compound & symmetry & functional & volume per atom [Å3/atom] & observed \\
\hline
LiLuPb & Pnma & r²SCAN & 22.6 & - \\
CsGdMo$_2$O$_8$ & P$\bar{3}$m1 & GGA-PBE & 22.9 & CsGdMo2O8 (P2/c): volume 16.25 Å³/atom (300 K, diffraction) \\